When delafossite CuRhO$_{2}$ (space group R$\bar{3}$m) (biaxial ε$_{∥}$ = -0.8%, (0001) plane) is calculated with DFT (PBEsol), the elastic strain energy is 1.214 meV/atom and the mean in-plane normal stress in the tension-positive convention is -1.639 GPa.
When TiMoC (space group R3m) is calculated with DFT (PBEsol), the density of electronic states g(E) within roughly 0.2 eV on either side of the Fermi level is 0.748 states/eV per atom and the mean Fermi speed is 2.607 10⁵ m/s.
When IrCu (space group P-6m2) is calculated with PET-OMat-S (machine-learned potential), the isotropic shear modulus μ (Hill approximation) is 79.85 GPa, the E$_{VRH}$ is 213.9 GPa, the c$_{11}$ is 400.4 GPa, the c$_{12}$ is 192.5 GPa, the c$_{13}$ is 124.1 GPa and the c$_{33}$ is 337.2 GPa.
When zinc blende InP (space group F$\bar{4}$3m) (biaxial ε$_{∥}$ = +1.5%, (111) plane) is calculated with PET-OMAD-S (machine-learned potential), the V/N is 26.0 Å^3/atom. As measured, unstrained InP (F-43m) has a volume of 25.03 Å³/atom (diffraction).
When AlB2-type VB2 (space group P6/mmm) is calculated with DFT (PBEsol), the mass density is 5.241 g/cc, the average nearest-neighbor distance is 1.907 Å, the cell length a is 2.981 Å, the cell parameter along the c axis is 2.986 Å and the mean V-site bond distance (CN = 12) is 2.279 Å. Experiment gives VB2 (P6/mmm) a density of 5.1 g/cm³ (hexagonal, theoretical density) and a = 3.001, c = 3.061 Å (AlB2 type).
We ran DFT (PBE) on Li2O (space group Fm-3m) (+2% biaxial strain in the (001) plane, other dimensions held) and found that its harmonic mean of the directional hole effective masses is 1.323 m₀, its elastic strain energy is 4.350 meV/atom and its mean in-plane normal stress in the tension-positive convention is 3.956 GPa.
When NiAs-type NiSb is calculated with DFT (PBEsol), the cell length a is 3.915 Å, the cell parameter along the c axis is 5.072 Å, the mass density is 8.900 g/cc, the average nearest-neighbor distance is 2.564 Å, the d$_{min}$(Sb–first shell) is 2.592 Å and the longest Sb bond length in the first coordination shell is 2.592 Å. In the lab, it shows a = 3.942, c = 5.155 Å (NiAs type (B8), 50 at.% Sb) and a density of 8.23 g/cm³ (breithauptite, specific gravity).
We ran WC on InAl$_{2}$As$_{2}$Sb (space group I$\bar{4}$m2) and found that its computed lowest direct bandgap is 0.593 eV.
When α-NbPd$_{3}$ is calculated with DFT (PBE), the E$_{form}$ is -0.43 eV/atom.
When GaBPSb (space group P3m1) (biaxial ε$_{∥}$ = +1%, (0001) plane) is calculated with DFT (PBEsol), the harmonic mean of the directional hole effective masses is 0.227 m₀, the elastic strain energy is 2.698 meV/atom and the mean in-plane normal stress in the tension-positive convention is 2.256 GPa.
When rock salt CdO (at a pressure of 4 GPa) is calculated with WC (remark: doubtful), the density of electronic states g(E) within roughly 0.2 eV on either side of the Fermi level is 0.042 states/eV per atom.
We ran DFT (PBEsol) on wurtzite AlN (space group P6$_{3}$mc) (biaxial ε$_{∥}$ = -0.75%, (0001) plane) and found that its effective mass of electrons is 0.30 m₀.
We ran optB86b-vdW on Ni3CuIn2 (space group P-6m2) (on the lattice of Ni3AgIn2) and found that its density of electronic states g(E) within roughly 0.2 eV on either side of the Fermi level is 0.586 states/eV per atom.
When Ca2ZnN2 (space group I4/mmm) (+1.6% biaxial strain in the (001) plane) is calculated with DFT (PBEsol), the softest optical mode frequency at q = 0 (negative if unstable) is 152.8 1/cm, the isotropic average of the lattice thermal conductivity tensor at 300 K is 8.776 W/m-K, the 300 K lattice thermal conductivity (LTC) transverse to the c axis is 7.219 W/m-K, the κ$_{L}$,c(300 K) is 11.89 W/m-K and the Tr(κ$_{L}$)/3 at 300 K with zero isotopic mass variance is 9.253 W/m-K.
When zinc-blende AlAs (space group F-43m) (-3% uniaxial strain along [110]) is calculated with DFT (PBEsol), the longitudinal sound speed in the polycrystalline material is 5.875 km s⁻¹, the aggregate shear-wave velocity V$_{S}$ is 3.243 km s⁻¹ and the Debye temperature derived from elastic moduli is 380.9 K. As measured, unstrained AlAs (F-43m) has a longitudinal speed of sound of 5.7 km/s (approximate, derived from GaAs/AlAs superlattice line frequencies with elastic model, along growth axis, Raman folded acoustic phonons). As measured, unstrained AlAs (sphalerite, F-43m) has a Debye temperature of 417 K.
When B3N2P (space group I-4m2) is calculated with PBEsol on HSE06 bands+SOC, the mean μ$_{p}$ within the strained plane at T = 300 K is 98.69 cm²/Vs.
When BN (space group Fmm2) ((010)-plane biaxial strain: +3%, cell clamped out of plane) is calculated with DFT-LDA, the elastic strain energy is 50.72 meV/atom and the mean in-plane normal stress in the tension-positive convention is 29.52 GPa.
We ran DFT (PBEsol) on rock salt ScAs (space group Fm$\bar{3}$m) (biaxial ε$_{∥}$ = +2.4%, (001) plane) and found that its computed electronic band gap is 0.00 eV. Experiment gives unstrained ScAs (Fm-3m) a band gap of 0 eV (metallic, no gap).
We ran PET-OMAD-S (machine-learned potential) on SrMoSe$_{4}$ (space group I4$_{1}$/a) and found that its softest optical mode frequency at q = 0 (negative if unstable) is 14.69 1/cm.
When hcp Re ((0001)-plane biaxial strain: +2.4%, cell clamped out of plane) is calculated with DFT (r2SCAN) (remark: without LO-TO splitting), the top zone-centre optical mode is 100 1/cm.
We ran DFT (PBEsol) on α-B$_{6}$O (remark: without LO-TO splitting) and found that its top zone-centre optical mode is 1146 1/cm.
We ran MACE-MPA-0 (machine-learned potential) on AuCd-type MoPt (biaxial ε$_{∥}$ = +0.75%, (010) plane) and found that its elastic strain energy is 2.930 meV/atom and its mean in-plane normal stress in the tension-positive convention is 4.056 GPa.
We ran PET-OMAD-S (machine-learned potential) on InAl2P2As (space group P3m1) and found that its bulk modulus B is 71 GPa.
When NbVC (space group P3m1) is calculated with DFT (r2SCAN), the bulk modulus B is 231 GPa.